Simulation summary

| Formula | Space group | Case | Theory | Remark | Result | expt. |
|---|---|---|---|---|---|---|
| reaction Ir(C2H4)(Cp)* → Ir(C2H4)* + (Cp)* on Al/Ir-terminated IrAl(110) | - | - | optB88-vdW//rev-vdW-DF2 | the same calculation in rev-vdW-DF2 missed its lab check | activation barrier from the adsorbed reactant 0.77 eV | - |
| [Fe(OH)(H2O)5]2+ cation in aqueous media | - | sextet state, octahedral geometry | B3LYP-D4/C-PCM with 12 explicit outer waters | - | mean bond length from Fe to hydroxide 1.897 Å; mean bond length from Fe to water 2.086 Å; mean number of hydrogen bonds donated to the outer waters 10.7; mean number of hydrogen bonds accepted from the outer waters 3.7 | - |
| amorphous SiO2 with 4.1 OH per nm² | - | reaction O-H* + Mo(PhEt)2 → O-Mo(PhEt)(PhEt·H)* (Mo(PhEt)2 = bis(ethylbenzene)molybdenum) at a full inhibitor layer of butylphosphonic acid (bound by BuPO3H2 + OH* → PC4H10O3* + H2O; 3.4 per nm²), less one molecule per cell,, 1.45 nm² cell, gas at 10 Pa | transition-state theory on rev-vdW-DF2//r2SCAN+rVV10 | not checked against measurements; a spectator ligand has slipped on or left its metal; an unconfirmed saddle; one patch of a glass that a learned potential made; the slab has a lower form; with estimated vibrations | Arrhenius activation energy of the reaction from the adsorbed state (250 °C) 3.03 eV; log10 of the rate constant of the reaction from the adsorbed state in s⁻¹ (250 °C) -16.4; log10 of the reverse rate constant in s⁻¹ (250 °C) -3.6; log10 of the reaction probability per collision (250 °C) -27.9 | - |
| gaseous VCl2(NHMe) | - | name: dichloro(methylamido)vanadium | ωB97M-V//ωB97X-D3(BJ) | not checked against measurements | adiabatic electron affinity 2.02 eV | - |
| diamond cubic Si | - | complex of a substitutional germanium impurity and a substitutional nitrogen impurity, +1 charge state, C_3v configuration | RPBE at r2SCAN's lattice | may depend on the cell's size and k-points | mean distance from N to 3 Si neighbours (for the defect's N) 1.968 Å | - |
| amorphous In-Zn-O with In:Zn = 1:3 | - | Zn atom (bonded to 5 O at 1.95 to 2.43 Å), non-defective cell, melt-quench realization 2 | LAK on r2SCAN geometries | such values missed their lab check; a learned potential made the glass | quadrupole coupling C_Q of ⁶⁷Zn 27.9 MHz | - |
| (111)-oriented Ni2Si surface | Pnma | outer planes as cut: Si/Ni/Ni/Ni at depths of 0.0/0.6/0.7/0.9 Å, axes: 5.0 × 3.7 × 7.0 Å | r2SCAN+rVV10//rev-vdW-DF2 | not checked against measurements | surface energy (at mid-range chemical potentials) 2.9 J/m² | - |
| Cu3Au-type Au3Li | - | - | RPBE | - | lattice constant a 4.105 Å | a = 3.973 Å (diffraction) |
| oxygen interstitial (O_i) in a-In-Ga-Zn-O with In:Ga:Zn = 4:1:1 | - | charge -2, as an oxide ion, with O bonded to Ga at 1.82 Å, Zn at 1.98 Å, In at 2.12 Å | DFT (r2SCAN) | a learned potential made the glass | highest harmonic wavenumber of the defect's atoms, with the host held 642 cm-1; Bader charge of that O -1.30 e | - |
| AlN | P63mc | threading edge (a-type) dislocation, Burgers vector 1/3⟨11-20⟩, line along [0001], glide plane (1-100), core structure: 4 ring, dipole array with cores 18 Å apart | DFT (r2SCAN) | not checked against measurements | line energy (core and elastic parts) 2.715 eV/Å; prelogarithmic elastic factor 0.867 eV/Å; excess volume per unit length 1.1 Å³/Å | - |
| Ga,F-codoped polar orthorhombic ZrO2 (Pca2₁) with Ga on 6.25% of cation sites and F on 3.12% of anion sites | - | cell relaxed to zero stress, single Zr30Ga2O62F2 SQS, all units switched together through Pbcm, oxygen penetrating the cation planes | DFT (LDA) | the same calculation in r2SCAN+rVV10 missed its lab check; real films switch at far lower fields | intrinsic coercive field from the path's steepest slope (forward) 12.6 MV/cm; intrinsic coercive field from the path's steepest slope (backward) 12.5 MV/cm | - |
| gaseous BFBr⁻ | - | singlet, anion of: bromofluoroboron | ωB97X-D3(BJ) | - | Hirshfeld charge on the B atom -0.21 e; Hirshfeld charge on the F atom -0.18 e; Hirshfeld charge on the Br atom -0.61 e | - |
| ScGe | Cmcm | axes c < a < b | DFT-PBEsol | - | lattice constant a 3.977 Å; lattice constant b 10.001 Å; lattice constant c 3.737 Å | a = 4.007, b = 10.06, c = 3.762 Å (powder, diffraction, on the paper's own axes) |
| bare Cu(111) | - | N atom (bonded to 2 H and N, and to Cu of the surface) of intact adsorbed Me2NNH2, coverage 1.14 per nm² | RPBE ΔSCF on r2SCAN+rVV10 geometries | its lab check passed, but had no case like this | core-level N 1s binding energy (from the Fermi level, calibrated to one measured line) 400.75 eV | - |
| F-43m phase of SiGe with Tl-for-Si substitution at 6.25% of the Si positions (doping level 1.5×10²¹ cm⁻³) | - | long-range-ordered alloy, regularly spaced neutral dopants, constrained to the pristine r2SCAN cell, no SO coupling | HSE06 on r2SCAN geometries | not checked against measurements | dopant scattering potential for holes (rms matrix element times cell volume, between states 0.80 Å⁻¹ apart and 0.36 eV from the band edge) 170 eV Å³ | - |
| melt-quenched amorphous InGaZnO4 (quench rate 3 K/ps) | - | In atom (neighbours O at 2.05, 2.09, 2.14, 2.15 and 2.28 Å; nearest metal Zn at 2.83 Å; 4.32 Å from the defect) at an O vacancy (charge +1; the missing O was bonded to 1 In, 1 Ga and 1 Zn; nearest metals In at 2.0 Å, Zn at 2.0 Å, Ga at 2.6 Å, Ga at 3.2 Å and In at 3.8 Å) | HSE06 on r2SCAN geometries | not checked against measurements; a learned potential made the glass; it may ionize in a larger cell; this method's Ga and In couplings were 30 to 70% too small in two measured radicals; the isotropic part lacks core polarization; this form is never the stable one in HSE06 | isotropic ¹¹⁵In hyperfine coupling 109 MHz; principal ¹¹⁵In hyperfine value (smallest in size) 107 MHz; principal ¹¹⁵In hyperfine value (middle in size) 107 MHz; principal ¹¹⁵In hyperfine value (largest in size) 113 MHz | - |
| InN | P63mc | C on In's site at the I2 stacking fault on (0001), charge +1 | HSE06 on r2SCAN geometries | not checked against measurements | segregation energy (on the site nearest the fault plane, negative if bound, from the side of the polar fault on which the guest's energy is lower) 0.344 eV; segregation energy (on the lowest site near the fault, negative if bound, from the side of the polar fault on which the guest's energy is lower) -0.010 eV | - |
| CH2CH(a) → CH2(a) + CH(a) on the molybdenum (110) surface | - | - | r2SCAN+rVV10//rev-vdW-DF2 | the same calculation in rev-vdW-DF2 missed its lab check; the barrier may be far too high, as the path may not begin at the reactant's lowest pose; only an estimate, as no saddle converged | activation barrier from the adsorbed reactant 0.90 eV | - |
| gaseous triethoxyborane (B(OEt)3) | - | C atom (bonded to 2 H, O and C; one of 3 alike), one molecule in free space | r2SCAN on r2SCAN+rVV10 geometries | - | Bader charge of C (ground state) 0.50 e; Bader charge of C (with the core hole, counting its charge) -0.57 e | - |
| sulfur substituted for aluminum at the coincidence-site-lattice (CSL) interface of Al3Sc(111) and Ti(0001) | - | solute coverage 1 atom per 0.87 nm², 1:4 coincidence cell, 0° rotation, Ti strained -1.6% and -1.6% | DFT (r2SCAN) | this method missed its lab check; an idealized interface, with no sites tried inside the Ti; the conductor would break within itself first | Rice-Wang change in the work of separation per solute atom (negative if embrittling) (solute on the Ti fracture surface) -1.65 eV; change in the work of separation per area (solute on the Ti fracture surface) -0.30 J/m² | - |
| α-GeTe | R3m | substitutional boron impurity at the tellurium site | DD-RSH-CAM | this method missed its lab check | highest stable charge 0.00 e; lowest stable charge -3 e | - |
| Pt(111)/w-Al0.67Sc0.33N(0001)/Pt(111) capacitor in short circuit | - | 8 cation planes thick, ordered alloy with zigzag chains of the rarer cation, fcc Pt strained to fit the film, single domain, with 1 N added for each outermost cation at its top interface, polarized away from the top interface | PBEsol on r2SCAN+rVV10 geometries | the same calculation in HSE06 missed its lab check; an interface reacted | electron barrier (interface that the polarization points away from) 1.88 eV; electron barrier (interface that the polarization points toward) 1.79 eV; hole barrier (interface that the polarization points away from) 0.90 eV; hole barrier (interface that the polarization points toward) 1.00 eV | - |
| gaseous AuBr3 | - | name: gold tribromide | ωB97M-V//ωB97X-D3(BJ) | spin-contaminated | Br 4p share of the orbital emptied by vertical ionization 94 %; Au 5d share of the orbital emptied by vertical ionization 6 %; root-mean-square radius of the orbital emptied by vertical ionization 2.6 Å | - |
| isolated neutral Sb–Pt diatomic system | - | lowest electronic state found, classical scattering, repulsive part of the potential, vs. center-of-mass energy | scalar-relativistic Hartree-Fock | not checked against measurements | momentum-transfer cross section (at 100 eV) 5.77 Å²; momentum-transfer cross section (at 300 eV) 3.82 Å²; momentum-transfer cross section (at 1000 eV) 2.20 Å²; momentum-transfer cross section (at 3000 eV) 1.24 Å² | - |